DFT results

- WFe4Al (space group #216), Zn replacing Al (ZnAl), 1/4 substitution: r2SCAN meta-GGA N(E) within ~0.4 eV of EF 0.601 states/eV per atom, spin polarisation near the Fermi level 20.02 %, net magnetic moment of the simulation cell (spin only) 33.05 Bohr magnetons, highest spin magnetic moment among all atomic sites 2.390 Bohr magnetons
- hexagonal Ti3Sn, (10-11) facet, 10.3 Å thin film: DFT-LDA WF 3.2 eV
- Sr4In2Ga (space group #166), (10-11) facet, 4.8 Å thin film: HSE06 hybrid DFT N(E) within ~0.2 eV of EF 1.281 states/eV per atom
- MgSe (space group #160): GW (G0W0@r2SCAN) computed width of the largest electronic gap close to EF 4.381 eV, computed energy gap between occupied and unoccupied states 4.381 eV; vs lab value: MgSe (zinc blende, F-43m): band gap 4.05 eV (300 K)
- Ta2CoSi2 (space group C2/m), (100) surface, 16.8 Å film: optPBE-vdW WF 4.5 eV
- Sn7ZnO8 (space group #38), neutral Sn vacancy (VSn) (site 5 of 5), cell size N_atoms = 32: HISS computed width of the largest electronic gap close to EF 1.399 eV, computed energy gap between occupied and unoccupied states 0.258 eV
- Hg6S2Se3Te (space group #115), neutral Hg vacancy (VHg) (site 2 of 3), cell size N_atoms = 24: GW (G0W0@r2SCAN) computed width of the largest electronic gap close to EF 0.572 eV, computed energy gap between occupied and unoccupied states 0.572 eV
- Y2C (space group #164): DFT (PBEsol) volume 22 Å³ per atom; vs lab value: Y2C (R-3m): volume 22.71 Å³/atom (diffraction)